Computed values

HSE06 run on Cs2 Hg1 Sn1 (space group Cmcm, no. 63) finished: calculated smallest valence-to-conduction band separation at the same k-point = 0.74 eV
r2SCAN+rVV10 run on I6 Li2 Tc1 (space group C2/m, no. 12) finished: volume per atom = 33.1 Å³ per atom
r2SCAN+rVV10 run on Br3 Cs1 V1 (space group P6_3/mmc, no. 194) finished: volume per atom = 30.6 Å³ per atom; vs experiment: volume = 31.36 Å³/atom (diffraction)
HSE06 run on TlAlSi2O6 (space group I4/mcm) finished: calculated energy band gap = 4.79 eV
r²SCAN run on Ca1 Li2 Mo2 N4 (space group R-3m, no. 166) finished: crystallographic density D_x = 5.68 g/cc, atomisation energy per atom = 4.88 eV atom⁻¹
r2SCANh run on Ca1 Li1 P7 (space group P2_13, no. 198) finished: formation energy per atom = -0.51 eV atom⁻¹
HSE06 run on Ba2 K2 O1 Te2 (space group I4/mmm, no. 139) finished: calculated energy band gap = 3.27 eV
r2SCAN+rVV10 run on Ca2Mn2SbAs3 (space group Imm2) finished: energy of the lowest non-altermagnetic order relative to the lowest altermagnetic order = 1.7 meV per magnetic atom, average altermagnetic spin splitting = 0.006 eV, largest altermagnetic band splitting = 0.10 eV
r²SCAN run on Mg2CoH5 (space group P4/nmm) finished: crystallographic density D_x = 2.93 g/cc, E_compound − E_competing phases = -59 meV atom⁻¹, atomisation energy per atom = 2.78 eV atom⁻¹; vs experiment: density = 2.82 g/cm³
r²SCAN run on Cr2F5 (space group C2/c) finished: magnetic moment = 0.00 μB per atom
r²SCAN run on Cr1 S3 Sc1 (space group Pnma, no. 62) finished: formation energy per atom = -1.55 eV atom⁻¹
r2SCAN+D4 run on C1 I1 N1 Se1 (space group Cmc2_1, no. 36) finished: magnetic moment = 0.00 μB per atom
r²SCAN run on Ba4Mn3N6 (space group Pbcn) finished: volume per atom = 17.2 Å³ per atom
r2SCAN+U+rVV10 run on Cl6 Cs2 Mn1 Pd1 (space group I4/mmm, no. 139) finished: formation energy per atom = -1.63 eV atom⁻¹
PBE run on Ag3 S2 Tl1 (space group P-3m1, no. 164) finished: crystallographic density D_x = 5.79 g/cc, E_compound − E_competing phases = 22 meV atom⁻¹, atomisation energy per atom = 2.76 eV atom⁻¹
r2SCAN+U run on Fe1 Li1 O5 S1 (space group Pnma, no. 62), element: Li finished: mean binding energy of lithium in the compound = 5.00 eV atom⁻¹, average open-circuit voltage (OCV) for full lithium removal = 5.00 V, relative volume increase over the lattice with all lithium extracted = 6.8 %, decomposition energy after full lithium extraction (negative if stable) = 173 meV atom⁻¹, average voltage for full Li extraction = 5.00 V
r2SCAN+rVV10 run on Mg3 N1 P1 (space group R-3c, no. 167) finished: magnetic moment = 0.00 μB per atom
vdW-DF3-opt2 run on SbTeBr (space group P3m1) finished: formation energy per atom = -0.36 eV atom⁻¹
r2SCAN+rVV10 run on Tl3B2Cl9 (space group P-1) finished: volume per atom = 26.8 Å³ per atom
GW (G0W0 from r2SCAN) run on LiBr (space group F-43m), start: r²SCAN finished: calculated energy band gap = 7.99 eV; vs experiment: LiBr (rock salt, Fm-3m): band gap = 7.6 eV (mostly low-temperature values)
r²SCAN run on Co3 Mg2 Si1 (space group R-3m, no. 166) (remark: the magnetic order is undecided) finished: magnetic moment = 0.00 μB per atom
r²SCAN run on Ba1 Cs1 Cu1 F5 (space group C2/c, no. 15) finished: volume per atom = 21.9 Å³ per atom
PBE run on Ag2 O1 (space group Immm, no. 71) finished: volume per atom = 15.2 Å³ per atom; vs experiment: Ag2 O1 (Pn-3m): volume = 17.98 Å³/atom (diffraction)
r²SCAN run on AgF2 (space group Pna21) finished: magnetic moment = 0.00 μB per atom
PBE run on Lu1 Mg1 Rh1 Sn1 (space group F-43m, no. 216) finished: crystallographic density D_x = 9.13 g/cc, E_compound − E_competing phases = 141 meV atom⁻¹, atomisation energy per atom = 4.15 eV atom⁻¹
r2SCANh run on Cr1 Cu1 O4 (space group Cmcm, no. 63) finished: volume per atom = 11.7 Å³ per atom
r2SCAN+rVV10 run on NiCr(CN2)2 (space group Pnnm) finished: largest atomic magnetic moment = 2.86 Bohr magnetons, magnetization = 0.29 T, absolute spin polarisation at the Fermi level = 100 %, energy of the lowest non-ferromagnetic order relative to the ferromagnetic state = -138 meV per magnetic atom
r²SCAN run on Bi3 Sr1 (space group Pm-3m, no. 221) finished: volume per atom = 32.2 Å³ per atom
HSE06 run on O4 Pb3 (space group Pnnm, no. 58) finished: calculated smallest valence-to-conduction band separation at the same k-point = 2.70 eV
PBE run on In4 Sr1 (space group C2/m, no. 12) finished: volume per atom = 29.4 Å³ per atom
rev-vdW-DF2 run on Ca(OH)Br (space group P63mc) finished: formation energy per atom = -2.08 eV atom⁻¹
r²SCAN run on B2 Fe2 Ga1 (space group Cmmm, no. 65) finished: magnetic moment = 0.61 μB per atom